When NbO2 (niobium dioxide) in P-6m2 is calculated with rev-vdW-DF2, the heat of formation is -2.44 eV/atom. Measurements on NbO2 (I41/a) find a formation enthalpy of -796 kJ/mol (298 K, thermochemical tables).
When BeGe2MgP4 in I-4 is calculated with PET-OMAD-S (machine-learned potential) (remark: without LO-TO splitting), the ω_max(Γ) is 538 cm^-1.
When C4H10N2O4 in Pccn (+2% biaxial strain in the (010) plane) is calculated with HSE06+D3(BJ), the calculated band-gap energy is 7.00 eV.
We ran HSE06 on Hf4NiGa in P4/mcc and found that its heat of formation is -0.34 eV/atom.
When MnSb2Ti in P-3m1 (all spins aligned parallel) is calculated with PBEsol, the lattice parameter a is 3.915 Å, the c-axis lattice parameter is 6.034 Å, the volumetric mass density is 7.180 g/cc and the average distance from each atom to its closest neighbor is 2.689 Å.
We ran Stillinger-Weber (force field) on Cd3ZnTe2Se2 in Pm (P1 order with 58% unlike pairs) and found that its modulus of rigidity (Hill average) is 25.63 GPa, its Young's modulus (Voigt–Reuss–Hill average) is 66.10 GPa, its ω_max(Γ) of the simulation cell is 293.6 cm^-1, its energy per atom referenced to the C2 atomic arrangement is 6.901 meV/atom, its Poisson's ratio (Hill) is 0.289 and its vL (polycrystal) is 3.869 km s⁻¹.
We ran PBEsol on BaPbHgO2Br2 in Cm and found that its Debye temperature ΘD from the average sound velocity is 164.4 K.
We ran MS-B86bl on PdSi2 in C2/m and found that its density of states within about 0.2 eV of the Fermi energy is 0.258 states/eV per atom.
We ran PET-OMAD-S (machine-learned potential) on HgNa in R-3m and found that its energy difference ΔE with respect to the Cmcm phase is 71.93 meV/atom.
We ran HSE06+D3(BJ) on NbS3SeSn2Te2 in Cm and found that its density of states within about 0.2 eV of the Fermi energy is 0.256 states/eV per atom.
When Pb3S2Se2Zn in P3m1 is calculated with PBEsol, the effective mass of electrons is 0.48 m0.
We ran HSE06 on MgCu5 in P-62m and found that its calculated band-gap energy is 0.00 eV.
We ran r²SCAN+D3(BJ) on C2H4N2S2 in P21/c (at 3 GPa) (remark: without LO-TO splitting) and found that its ω_max(Γ) is 3165 cm^-1.
We ran PBEsol on HfZrSiGe in P21/m and found that its heat of formation is -0.89 eV/atom.
We ran r2SCAN on PSiTi in P4/nmm (+0.5% [110] uniaxial strain) and found that its lattice parameter a is 3.394 Å, its c-axis lattice parameter is 7.706 Å, its volumetric mass density is 4.000 g/cc, its average distance from each atom to its closest neighbor is 2.501 Å, its minimum first-shell coordination distance d_min of Si is 2.394 Å and its longest Si bond length in the first coordination shell is 2.692 Å.
We ran LDA on Sn3F8 (tritin octafluoride) in P2_1/c and found that its cell volume per atom is 14.0 A^3/atom.
When CaCu2Al in R-3m is calculated with vdW-DF3-opt2, the heat of formation is -0.28 eV/atom.
When BaSr2S3 in Immm is calculated with rev-vdW-DF2, the cell volume per atom is 29.6 A^3/atom.
When LaNiRuSi2 in P4/nmm is calculated with PET-OMat-S (machine-learned potential), the heat of formation is -0.80 eV/atom.
When Pt2S2Se4Ti in P-3m1 (+2% equibiaxial strain in (0001)) is calculated with GFN1-xTB (tight binding) (remark: doubtful: it relaxed to a cell whose proportions differ from the given one's by over 8%), the calculated band-gap energy is 0.00 eV.
We ran WC on Al6Cu in I4/mmm (-1.5% equibiaxial strain in (001)) and found that its density of states within about 0.2 eV of the Fermi energy is 0.360 states/eV per atom.
We ran optB88-vdW on Ni2ZrSnO6 in R3 (spins ferromagnetic) and found that its magnetization M is 0.40 Bohr magnetons per atom.
We ran PET-OMat-S (machine-learned potential) on CoGaOsZr in F-43m (cell parameters taken from ZrFeCoGa) and found that its compression modulus is 276 GPa.
When GaAl4BP6 in P3m1 (on the lattice of GaAl4BAs6) is calculated with HSEsol, the calculated band-gap energy is 1.41 eV.